| compound | symmetry | method | remark | mean atomic volume [Å³ per atom] | experimental value |
|---|---|---|---|---|---|
| CeCu2Si2 | I4/mmm, No. 139 | rVV10 | - | 16.7 | volume = 16.59 Å³/atom (198 K, diffraction) |
| orthorhombic Bi2WO6 | Pca21, No. 29 | optB88-vdW | - | 13.9 | volume = 13.55 Å³/atom (diffraction) |
| chalcopyrite AgInSe2 | I-42d | vdW-DF3-opt2 | - | 28.1 | volume = 27.27 Å³/atom (diffraction) |
| Sb2O5 | C2/c, No. 15 | vdW-DF3-opt2 | - | 11.8 | volume = 11.37 Å³/atom (diffraction) |
| α-SbO2 | - | HSE06 | - | 13.0 | volume = 12.90 Å³/atom (diffraction) |
| CaMn2O4 | Pbcm, No. 57 | HSE06+D3 | - | 10.6 | volume = 10.91 Å³/atom (300 K, diffraction) |
| cubic BaSnO3 | Pm-3m | r2SCAN+rVV10 | - | 14.0 | volume = 13.87 Å³/atom (diffraction) |
| Li2In2GeSe6 | Cc, No. 9 | B3LYP | - | 28.4 | volume = 25.68 Å³/atom (296 K, diffraction) |
| C40 CrSi2 | P6222, No. 180 | revPBE+D3 | - | 11.2 | volume = 12.02 Å³/atom (diffraction) |
| rock-salt SrS | Fm-3m, No. 225 | SCAN | - | 27.1 | volume = 27.14 Å³/atom (diffraction) |
| 2H-WSe2 | - | r2SCAN+rVV10 | - | 20.7 | volume = 20.15 Å³/atom (diffraction) |
| LuNi | Pnma, No. 62 | PBEsol | - | 17.9 | - |
| wolframite-type InNbO4 | - | vdW-DF3-opt2 | - | 12.2 | volume = 11.96 Å³/atom (diffraction) |
| L12 Cu3Au | - | AM05 | - | 12.8 | volume = 13.08 Å³/atom (diffraction) |
| orthorhombic SiS2 | Ibam | BEEF-vdW | - | 28.0 | volume = 24.96 Å³/atom (diffraction) |
| Hf2InC MAX phase | - | RPBE | - | 18.2 | - |
| BGO (Bi4Ge3O12) | - | PBE0 | - | 15.7 | volume = 15.22 Å³/atom (diffraction) |
| scheelite HfGeO4 | - | BEEF-vdW | - | 10.7 | volume = 10.34 Å³/atom (diffraction) |
| rubidium-intercalated graphite (RbC8) | - | optB86b-vdW | - | 13.3 | - |
| TeI4 | I41/amd, No. 141 | HSE06 | it relaxed far from the starting structure | 62.7 | - |
| Ba3P3O10Cl | Pca21 | RPBE | - | 18.3 | volume = 16.64 Å³/atom (293 K, diffraction) |
| FePS3 | C2/m, No. 12 | r2SCANh | - | 20.6 | volume = 19.73 Å³/atom (diffraction) |
| Cs2AgVS4 | Fddd, No. 70 | vdW-DF3-opt2 | - | 29.9 | volume = 30.87 Å³/atom (diffraction) |
| tetragonal Ru2Ge3 | - | HSE06+D3 | - | 14.5 | volume = 14.76 Å³/atom (diffraction) |
| CdSb | Pbca, No. 61 | MS2 | - | 28.5 | volume = 28.46 Å³/atom (diffraction) |
| B2 NiAl | - | OFR2 | - | 11.7 | volume = 11.96 Å³/atom (diffraction) |
| Mn3Ta2O8 | I41/a, No. 88 | PBE | - | 12.3 | volume = 11.81 Å³/atom (100 K, diffraction) |
| Pb2V2O5(SeO3)2 | P-1, No. 2 | AM05 | - | 14.2 | volume = 14.04 Å³/atom (293 K, diffraction) |
| Ba2B6O9(OH)4 | P21, No. 4 | optB88-vdW | - | 9.9 | volume = 9.86 Å³/atom (296 K, diffraction) |
| L12 LuPt3 | Pm-3m | optB86b-vdW | - | 16.7 | volume = 16.33 Å³/atom (diffraction) |
| HoB2 | P6/mmm, No. 191 | HSE06 | - | 11.8 | volume = 11.85 Å³/atom (diffraction) |
| ZrSnS3 | Pnma | PBEsol | - | 23.1 | volume = 23.63 Å³/atom (295 K, diffraction) |